| crystal | symmetry | system | theory | remark | calculated band gap [eV] | expt. |
|---|---|---|---|---|---|---|
| titanium(IV) oxide(B) | C2/m, monoclinic | - | LDA | - | 2.80 | band gap = 3.0 eV (TiO2 (B), n-type) |
| tetragonal lead titanium oxide | - | - | mBJ | - | 2.23 | - |
| Al2SeTe | R3m, rhombohedral | freestanding sheet, 3 layers | HSE06@PBE | - | 1.72 | - |
| Mg3Sn | - | slab cut parallel to the (0001) plane, about 10 Å thick, with Cd for the outermost Mg | PBEsol | - | 0.00 | - |
| SiSn(11-20) surface | P3m1, trigonal | 6.4 Å film, hydrogen-capped | HSE06@PBE | - | 2.04 | - |
| AlAsGaIn2P3 | Pmm2, orthorhombic | - | HSE06@PBE | - | 1.53 | - |
| BeFeNiSi | F-43m | (110) surface, 7.6 Å film | PBE | doubtful | 0.00 | - |
| cesium hexaiodostannate(IV) double perovskite(111) surface | - | 13.9 Å film | PBE0@PBE | - | 1.93 | - |
| Ge2STe | Cm | (010) surface, 11.9 Å film | PBEsol | - | 0.67 | - |
| Al3PAs2 | P3m1 | (11-20) surface, 4.0 Å film | PBEsol | - | 1.96 | - |
| InAs (indium monoarsenide) | - | slab cut parallel to the (110) plane, about 11 Å thick | SCAN | - | 0.87 | - |
| Mg3O4Zn(11-20) surface | P3m1, trigonal | 6.6 Å film | WC | - | 2.47 | - |
| TaCoSb | F-43m | (110) surface, 10.5 Å film | r²SCAN+rVV10 | - | 0.00 | - |
| Cd3P8Zn | C222, orthorhombic | - | HSE03 | - | 1.37 | - |
| tetragonal SrTiO3 | I4/mcm | (100) surface, 11.1 Å film | HSE03 | - | 3.76 | bulk SrTiO3 (perovskite, I4/mcm): band gap = 3.26 eV (single crystal, 3 K, optical absorption) |
| Al2Cu6GaIn3O12 | P-31m, trigonal | - | PBE+U | - | 0.96 | - |
| Pb4SnTe5(11-20) surface | R-3m, rhombohedral | 9.1 Å film | HSE06 | - | 1.25 | Pb0.8Sn0.2Te (alloy, Fm-3m): band gap = 0.21 eV (300 K, p-type, near-surface region, from extrapolation of capacitance curve, electrolyte capacitance-voltage) |
| In3Ga3Sb2As4 | Cm | (010) surface, 19.2 Å film | PBE | - | 0.27 | - |
| LuScO2Br2 | P4mm | - | optB88-vdW | - | 3.38 | - |
| Cd2AlIn3O8 | R-3m | - | HSE06@PBE | - | 2.47 | - |
| AgCo | P4/nmm, tetragonal | - | PBE | - | 0.00 | - |
| chalcopyrite CuInSe2 | I-42d | (110) surface, 6.2 Å film | PBE | - | 0.83 | bulk CuInSe2 (chalcopyrite, I-42d): band gap = 1.05 eV (direct) |
| CdClS2Sb(001) surface | Pnma, orthorhombic | 6.4 Å film | HSE06 | - | 2.03 | - |
| BiP | R3m | - | PBE | doubtful: so small a gap may close between the k-points | 0.08 | - |
| N6Sc5Y | C2/m, monoclinic | - | r²SCAN+rVV10 | - | 0.34 | - |
| MgS2Zn | R3m, rhombohedral | - | HSE06@PBE | - | 3.61 | - |
| AlSe (aluminium monoselenide) | C2/m, monoclinic | freestanding sheet, 2 layers | PBE0@PBE | - | 2.85 | - |
| SSe3SnTi | Pm, monoclinic | - | r²SCAN+D3(BJ) | - | 0.00 | - |
| Al3As4Ga3P2 | Cm, monoclinic | - | HSE06@PBE | - | 2.04 | - |
| Si2GeN4 | Imma | - | HSE06 | - | 3.22 | - |
| HfZrS4 | I-4m2 | (100) surface, 7.6 Å film | HSE06@PBE | - | 1.88 | - |
| AlInN4ScY(010) surface | Cm, monoclinic | 7.0 Å film | PBE | - | 1.44 | - |